Computed values

Experimentally, YbS (Fm-3m) has a zone-centre TO phonon of 199 cm⁻¹ (IR). At the r2SCANh level, rocksalt ytterbium monosulfide (remark: without LO-TO splitting) shows an ω_max(Γ) of 201 cm^-1. As measured, Ti2Sm2O5S2 (I4/mmm) has a band gap of 2.13 eV. According to r2SCAN0, Ti2Sm2O5S2 (space group I4/mmm) (single point on the r2SCAN geometry) (remark: 4f levels left out) has a theoretical band gap of 2.92 eV. According to SCAN, goslarite (ZnSO4·7H2O) has an elastic tensor component C33 of 36.0 GPa, an elastic tensor component C44 of 11.4 GPa and an elastic tensor component C66 of 19.4 GPa. Experimentally, LaP (Fm-3m) has a = 6.025 Å (NaCl type). At the MS2 level, rock-salt LaP (space group Fm-3m) shows a cell length a of 6.034 Å. As measured, V4GaSe8 (F-43m) has a volume of 20.02 Å³/atom (diffraction). At the rev-vdW-DF2 level, cubic V4GaSe8 shows an average volume per atom of 20.2 A^3/atom. Experiment gives HgF (I4/mmm) a = 3.673, c = 10.884 Å. According to MS2, HgF (mercury(I) fluoride) (space group I4/mmm) has a cell length a of 3.680 Å and a lattice parameter c of 10.923 Å. According to r2SCANh, NaH3Se2O6 (space group P21/c) has a cell length a of 5.798 Å, a b lattice parameter of 4.855 Å, a lattice parameter c of 11.539 Å and a lattice parameter β of 118.20 °. When NdIr2 (Fd-3m) is measured, a = 7.605 Å (C15 Cu2Mg type). At the PBE0 level, NdIr2 (space group Fd-3m) shows a cell length a of 7.624 Å. In the lab, CdGeAs2 (I-42d) shows a formation enthalpy of -64.8 kJ/mol. At the r2SCAN+D4 level, chalcopyrite cadmium germanium arsenide shows an E_form of -0.14 eV per atom. In the lab, BeAl2O4 (Pnma) shows a bulk modulus of 242 GPa (high-pressure X-ray diffraction). According to RPBE, chrysoberyl (beryllium aluminum oxide) has a bulk modulus B of 202 GPa. In experiments on CrCl3 (R-3), the saturation moment per atom is 0.72 μB (in a saturating field, magnetometry). At the BLYP level, monoclinic chromium trichloride (remark: it relaxed far from the starting structure) shows a magnetic moment per atom of 0.75 μ_B/atom. In the lab, Au (Fm-3m) shows a C44 of 42 GPa (cubic, single crystal, 296.5 K). According to GGA-PBE, face-centered cubic gold has an elastic tensor component C33 of 155 GPa, an elastic tensor component C44 of 26.4 GPa and an elastic tensor component C66 of 26.4 GPa. In experiments on CsErZnSe3 (Cmcm), the optical gap is 2.56 eV (for the face normal to the 10.9 Å axis, at an unstated temperature, by optical absorption, on a single crystal). According to G0W0@r2SCAN, CsErZnSe3 (space group Cmcm) (on the r2SCAN+rVV10 structure) (remark: 4f levels left out) has a theoretical direct gap Eg^dir of 3.89 eV. Experimentally, V2MnO4 (Fd-3m) has a = 8.522 Å (cubic spinel, 298 K). According to PBE0, V2MnO4 (space group Fd-3m) has a cell length a of 8.510 Å. As measured, Mo3Ga (Pm-3n) has a = 4.945 Å (A15). According to r2SCAN0, A15 Mo3Ga (space group Pm-3n) has a cell length a of 4.904 Å. According to BLYP, beryllonite (sodium beryllium phosphate) (space group P21/c) has an E_form of -2.54 eV per atom. Measurements on InCl (P213) find a volume of 29.56 Å³/atom (diffraction). At the GGA-PBEsol level, alpha-indium(I) chloride (space group P213) shows an average volume per atom of 27.4 A^3/atom. At the RPBE level, SnIrZr (space group P-62c) shows an E_form of -0.71 eV per atom. At the G0W0@r2SCAN level, PtSe2 (platinum diselenide) (space group P-3m1) (single point on the r2SCAN geometry) shows a theoretical direct gap Eg^dir of 1.28 eV. In experiments on LiTaO3 (R3c), the Debye temperature is 452 K (diffraction, tantalum-rich crystal, X-ray Debye-Waller factor). At the PBE0 level, ferroelectric lithium tantalate (space group R3c) shows a TD of 534 K. Measurements on MnS2 (Pa-3) find a formation enthalpy of -223.8 kJ/mol, or -0.7732 eV/atom (hauserite, 298.15 K). At the r2SCAN+D3 level, hauerite (MnS2) (space group Pa-3) (remark: D3 may have made this false) shows an E_form of -0.78 eV per atom. Experiment gives TlCl (Pm-3m) a C44 of 7.69 GPa (cubic, single crystal, 298 K). According to vdW-DF3-opt2, TlCl (thallous chloride) (space group Pm-3m) has an elastic tensor component C33 of 47.2 GPa, an elastic tensor component C44 of 10.9 GPa and an elastic tensor component C66 of 10.9 GPa. When SnVNi2 (Fm-3m) is measured, the volume is 13.74 Å³/atom (diffraction). At the RPBE level, full-Heusler SnVNi2 shows an average volume per atom of 14.3 A^3/atom. In experiments on EuSe (Fm-3m), a = 6.17 Å (rock-salt). At the LAK level, rocksalt europium(II) selenide shows a cell length a of 6.216 Å.